Simulation summary

formula & measured & functional & remark & result \\
\hline
ilmenite CoTiO3 & volume = 10.27 Å³/atom (diffraction) & PET-OMATPES (a learned potential that was trained on r²SCAN), at its own relaxed structure and not DFT's & - & volume per atom 10.2 Å3/atom \\
alpha-P4S3 & formation enthalpy = -154.2 kJ/mol, or -0.2283 eV/atom (298 K) & PBE0 & it relaxed far from the starting structure & formation energy -0.18 eV/atom \\